First-principles data

[r2SCAN+rVV10] Ni3Al [Fm-3m]: calculated E_g = 0.00 eV; vs observed: Ni3Al (phase not stated): band gap = 0 eV (metallic, no gap)
[r2SCAN+rVV10] Zr3IrNi2Zn3 [P-62m, No. 189]: calculated E_g = 0.00 eV
[HSE06 hybrid DFT] ZrMo2N3 [P-6m2, No. 187]: calculated E_g = 0.00 eV
[HSE06 hybrid DFT] Sn8SSe6Te [Cmmm, No. 65]: calculated E_g = 0.00 eV
[OFR2] Ni4InAl3 [P4/mmm, No. 123]: calculated E_g = 0.00 eV
[vdW-DF2] InGeTe [R-3m, No. 166], on the lattice of InSnTe: calculated E_g = 0.00 eV
[r2SCAN+rVV10] GaS [R-3m], -1.5% uniaxial strain along [0001], other dimensions held: calculated E_g = 1.88 eV; vs observed: GaS (3-layer polytype, R-3m): band gap = 2.55 eV (film, room-temperature photoluminescence)
[HSE06 hybrid DFT] MgZrIrAl [F-43m, No. 216]: calculated E_g = 1.46 eV